First-principles data

Crystal & Symmetry & Method & E$_{form}$ [eV/atom] & experiment \\
\hline
CsK$_2$AuO$_2$ & Pnnm, #58 & r2SCAN & -1.15 & - \\
V$_2$O$_3$F & Pc, #7 & PBE+U & -2.62 & - \\
Tm4Nb2O11 & Cm & PBE & -3.28 & - \\
YSbF8 & P42/mmc & PBE & -2.97 & - \\
MnCrSBr$_2$ & Cm, #8 & r²SCAN+rVV10 & -1.03 & - \\
SO3 & Ama2 & r²SCAN+rVV10 & -1.13 & SO3 (β, P21/c): formation enthalpy -454.5 kJ/mol (298 K) \\
MnSi2B2O8 & P-3 & r²SCAN+U & -2.78 & - \\
EuOs$_4$Si$_2$P$_2$ & I4/mmm, #139 & r2SCAN & -0.52 & - \\
RbMoF$_6$ & P4$_2$/mcm, #132 & PBE & -2.69 & RbMoF6 (R-3): formation enthalpy -2099 kJ/mol (298 K, alkaline hypochlorite hydrolysis calorimetry) \\
cubic CsSnCl$_3$ & - & PBE & -1.49 & - \\
rhombohedral Ba$_2$BiSbO$_6$ & - & r²SCAN+rVV10 & -2.32 & - \\
Pb4CuO5 & P21/m & r2SCAN & -1.11 & - \\